ScInC3N6 in Cm
functional: PET-OMat-S (machine-learned potential)
remark: without LO-TO splitting
highest phonon wavenumber at q = 0 (without LO–TO splitting): 2106 cm-1

C2P2O6S2 in C2/c, under 6 GPa pressure
functional: r²SCAN+D3(BJ)
remark: without LO-TO splitting
highest phonon wavenumber at q = 0 (without LO–TO splitting): 1607 cm-1

rock-salt ScN in Fm-3m, +1% biaxial strain in the (001) plane
functional: DFT (LDA)
remark: without LO-TO splitting
highest phonon wavenumber at q = 0 (without LO–TO splitting): 341 cm-1
experiment: ScN (Fm-3m): highest zone-centre phonon = 340.7 cm⁻¹ (film, spectroscopic ellipsometry)

CaInSn intermetallic in P63/mmc
functional: DFT (r2SCAN)
remark: without LO-TO splitting
highest phonon wavenumber at q = 0 (without LO–TO splitting): 228 cm-1